Calculated properties

| Crystal | Symmetry | System | experiment | Method | Calculated direct gap Eg,dir [eV] |
|---|---|---|---|---|---|
| SnGeO4 | Pmn21 | - | - | WC | 0.960 |
| tetragonal KLi2PS4 | I-42m | - | - | HSE06@PBE | 3.590 |
| trigonal selenium | - | at 1.5 GPa | Se (P3221) at ambient pressure: smallest direct gap = 1.95 eV (at an unstated temperature) | SCAN | 0.531 |
| Al3As2Sb | Cm | - | - | PBE0@PBE | 2.392 |
| HfSiO4 | P-4m2 | on the lattice of HfTiO4 | - | PBEsol | 1.036 |
| cubic TiGe | F-43m | - | - | MS2 | 0.240 |
| SnSi5 | P21/m | +1% biaxial strain in the (001) plane | - | HSE03 | 0.738 |
| orthorhombic ZrHf3O8 | Cmmm | +5.4% shear strain between [001] and [100] | - | PBE0@PBE | 6.309 |
| TiO2 | P42/nmc | - | TiO2 (anatase, I41/amd): smallest direct gap = 3.5 eV | LDA | 2.453 |
| SnSiC2 | P63mc | - | - | HSE06@PBE | 3.062 |
| tetragonal BaSr2Sn3O9 | P4/mmm | - | - | LDA | 1.768 |
| WSSe | - | ultrathin sheet, +1.6% biaxial strain in its plane | - | PBEsol | 1.647 |